First-principles data

fluorite-type lutetium dihydride (+0.75% biaxial strain in the (110) plane) was studied in r2SCAN+D3(BJ), where its V/N equals 10.4 Å³ per atom. Measurements on unstrained LuH2 (Fm-3m) find a volume of 10.62 Å³/atom (diffraction).

In2O3 (indium sesquioxide) (P-3m1) was studied in PET-OMat-S+D3(BJ) (machine-learned potential), where its V/N equals 12.6 Å³ per atom. In the lab, In2O3 (R-3c) shows a volume of 12.61 Å³/atom (diffraction).